DFT results

When Fr2BaPbF6 in R3 is calculated with PBEsol (remark: doubtful), the directional harmonic mean hole mass ⟨1/m_h*⟩⁻¹ is 1.095 m_e.
When SrSn2Te3 in P-3m1, no. 164 is calculated with HSE06, the calculated band gap is 1.06 eV.
When SrCuPtSn2 in I-4m2, no. 119 is calculated with r²SCAN+SOC, the ΔH_f is -0.53 eV per atom.
We ran PET-OMAD-S+D3(BJ) (machine-learned potential) on InGa7Se6S2 in P3m1, no. 156 and found that its arithmetic mean of the Voigt and Reuss shear moduli is 23.73 GPa, its Young's modulus E in the Hill approximation is 59.42 GPa, its second-order elastic constant C11 is 96.27 GPa, its second-order elastic constant C12 is 30.43 GPa, its second-order elastic constant C13 is 15.18 GPa and its second-order elastic constant C33 is 59.73 GPa.
When LaYO3 in R-3, no. 148 is calculated with PET-OMat-S+D3(BJ) (machine-learned potential), the atomic volume is 15.9 Å^3/atom.
When Pb3Zn2S5 in R-3m, no. 166 is calculated with rMS-RPBEl, the effective mass of electrons is 0.24 m_e.
When SrAg2S2 in I41/amd, no. 141 (+2% strain along the [110] axis, no transverse cell relaxation) is calculated with PBEsol, the calculated direct gap E_g,dir is 1.881 eV.
We ran LDA on CaCd2As2 in P-3m1, no. 164 and found that its lowest optical phonon frequency at Γ (imaginary shown as negative) is 63.48 cm^-1.
We ran OFR2 on Ti3TaIn2C2 in P3m1 and found that its ΔH_f is -0.74 eV per atom.
When Sc2GeSe4 in R-3m, no. 166 is calculated with rVV10, the atomic volume is 26.4 Å^3/atom.
We ran PBEsol on WMoN in Imma, no. 74 and found that its electron-phonon coupling constant λ is 0.840 and its electron mean free path at 300 K is 2.958 nm.
We ran LDA on MnPtNi2 in P4/mmm, no. 123 and found that its net magnetization is 0.97 μ_B/atom.
When TiSiC2 in P-4m2 (at 10 GPa) is calculated with PBEsol (remark: without LO-TO splitting), the highest-frequency Γ mode without LO–TO splitting is 802 cm^-1.
We ran OFR2 on W3Ta in Pm-3n, no. 223 and found that its atomic volume is 16.5 Å^3/atom.
When W4Ni3 in P6/mmm, no. 191 is calculated with PBEsol+DMFT, the maximum long-time d-shell magnetic moment in the paramagnetic phase is 0.130 μB, the maximum short-time (τ = 0) d-shell moment is 1.076 μB and the quasiparticle mass enhancement 1/Z is 1.212.
We ran HSE06+D3(BJ) on tetragonal SiS2 (remark: doubtful: it includes the strain energy of another functional's geometry) and found that its ΔH_f is -0.83 eV per atom. In the lab, SiS2 (Ibam) shows a formation enthalpy of -250.6 kJ/mol, or -0.8658 eV/atom (298 K).
We ran optB88-vdW on LiMgTlF4 in I4mm, no. 107 and found that its effective mass of electrons is 0.59 m_e.
When Tl3SbS3 in Cm, no. 8 is calculated with rMS-RPBEl, the calculated band gap is 0.00 eV. In experiments on Tl3SbS3 (R3m), the band gap is 1.48 eV (direct).
When Sr2Ag2MgO2Se2 in I4/mmm, no. 139 is calculated with PBEsol, the effective mass of electrons is 0.17 m_e.
We ran r2SCAN on Pd4PtAg4 in I4/mmm, no. 139 (under uniaxial strain of +2% in the [001] direction) (remark: without LO-TO splitting) and found that its highest-frequency Γ mode without LO–TO splitting is 176 cm^-1.
We ran LDA on La3FeSb in P4mm, no. 99 and found that its calculated band gap is 0.00 eV.
We ran mTASK on Ba2Ta2O7 in C2/m, no. 12 (remark: doubtful) and found that its directional harmonic mean hole mass ⟨1/m_h*⟩⁻¹ is 2.011 m_e.
When Y2CuAl in P4/mmm is calculated with optB88-vdW, the atomic volume is 22.1 Å^3/atom.
When SrRh2SiAs in I4mm, no. 107 is calculated with SG4, the DOS within ~0.2 eV of E_F is 0.532 states/eV per atom.
We ran r2SCAN on Sc2SiTe in R-3m (-1% biaxial strain in the (10-10) plane) and found that its DOS within ~0.2 eV of E_F is 0.158 states/eV per atom, its mean Fermi velocity ⟨v_F⟩ is 5.797 10⁵ m/s, its strain energy is 2.003 meV atom⁻¹ and its average in-plane stress (tensile positive) is -1.374 GPa.
We ran PBEsol on MgZnS2 in Pna21, no. 33 (+1% biaxial (001) strain at constant perpendicular cell length) (remark: without LO-TO splitting) and found that its highest-frequency Γ mode without LO–TO splitting is 348 cm^-1.
When SrCaPt2Ga2 in P-3m1, no. 164 is calculated with PBEsol (remark: without LO-TO splitting), the highest-frequency Γ mode without LO–TO splitting is 217 cm^-1.
We ran PET-MAD-S 1.6 (machine-learned potential) on Zn2BN2Cl in C2/c, no. 15 and found that its bulk modulus B_0 is 94 GPa.
When InBr3 in C2/m, no. 12 is calculated with optB88-vdW, the atomic volume is 30.6 Å^3/atom. In experiments on InBr3 (C2/m), the volume is 30.33 Å³/atom (diffraction).
We ran PBEsol on Nb3Pt2 in I4/mmm, no. 139 and found that its atomic volume is 16.3 Å^3/atom.
When KAgAu2Se2 in C2/m is calculated with r2SCAN, the lowest optical phonon frequency at Γ (imaginary shown as negative) is 40.10 cm^-1, the orientationally averaged electronic relative permittivity ε_r,∞ is 5.810 and the polarization-averaged long-wavelength refractive index is 2.410.
We ran HSE06 on CrAu3 in Pm-3m (remark: without LO-TO splitting) and found that its highest-frequency Γ mode without LO–TO splitting is 183 cm^-1.